{"compound": "cubic diamond (carbon)", "system": "+1.6% uniaxial deformation along [001], cell otherwise fixed", "method": "GFN1-xTB (tight binding)", "remark": "without LO-TO splitting", "highest phonon wavenumber at q = 0 (without LO–TO splitting) [cm-1]": 1300, "measured": "unstrained C (diamond, Fd-3m): highest zone-centre phonon 1332 cm⁻¹ (single crystal, T2g, Raman)"}
{"compound": "hcp titanium", "method": "GFN1-xTB (tight binding)", "remark": "without LO-TO splitting", "highest phonon wavenumber at q = 0 (without LO–TO splitting) [cm-1]": 303}
{"compound": "calcite CaCO3", "space_group": "R-3c", "system": "at 10 GPa", "method": "DFT-PBEsol", "remark": "without LO-TO splitting", "highest phonon wavenumber at q = 0 (without LO–TO splitting) [cm-1]": 1486, "measured": "CaCO3 (calcite, R-3c): highest zone-centre phonon 1440 cm⁻¹ (powder, film, micro-Raman)"}
{"compound": "lutetium", "space_group": "P6₃/mmc, hexagonal", "method": "AM05", "remark": "without LO-TO splitting", "highest phonon wavenumber at q = 0 (without LO–TO splitting) [cm-1]": 124}
{"compound": "ordered Ga₀.₅Al₀.₅N", "space_group": "R3m, rhombohedral", "method": "DFT-PBEsol", "remark": "without LO-TO splitting", "highest phonon wavenumber at q = 0 (without LO–TO splitting) [cm-1]": 707}
{"compound": "AgGa", "space_group": "P6̄m2, hexagonal", "method": "DFT-PBEsol", "remark": "without LO-TO splitting", "highest phonon wavenumber at q = 0 (without LO–TO splitting) [cm-1]": 186}
{"compound": "ordered Sc₀.₅In₀.₅N", "space_group": "R3̄m, rhombohedral", "method": "DFT-PBEsol", "remark": "without LO-TO splitting", "highest phonon wavenumber at q = 0 (without LO–TO splitting) [cm-1]": 582}
{"compound": "CaCd₂As₂", "space_group": "P3̄m1, trigonal", "method": "PET-OMAD-S (machine-learned potential)", "remark": "without LO-TO splitting", "highest phonon wavenumber at q = 0 (without LO–TO splitting) [cm-1]": 188}
{"compound": "InAl₂P₂As", "space_group": "I4̄m2, tetragonal", "method": "PET-OMAD-S (machine-learned potential)", "remark": "without LO-TO splitting", "highest phonon wavenumber at q = 0 (without LO–TO splitting) [cm-1]": 413}
{"compound": "ceria (CeO₂)", "space_group": "Fm3̄m, cubic", "system": "biaxially strained by +2% in the (001) plane, cell otherwise fixed", "method": "SevenNet-0 (machine-learned potential)", "remark": "without LO-TO splitting", "highest phonon wavenumber at q = 0 (without LO–TO splitting) [cm-1]": 403, "measured": "unstrained CeO2 (cubic fluorite, Fm-3m): highest zone-centre phonon 464 cm⁻¹ (ceramic, 300 K, Raman scattering)"}
{"compound": "tetragonal barium peroxide", "system": "(001) plane strained biaxially by +2.4%", "method": "DFT-PBEsol", "remark": "without LO-TO splitting", "highest phonon wavenumber at q = 0 (without LO–TO splitting) [cm-1]": 923, "measured": "unstrained BaO2 (I4/mmm): highest zone-centre phonon 843 cm⁻¹ (powder, Raman)"}
{"compound": "CuWAl₆", "space_group": "P4/mmm, tetragonal", "method": "DFT-PBEsol", "remark": "without LO-TO splitting", "highest phonon wavenumber at q = 0 (without LO–TO splitting) [cm-1]": 360}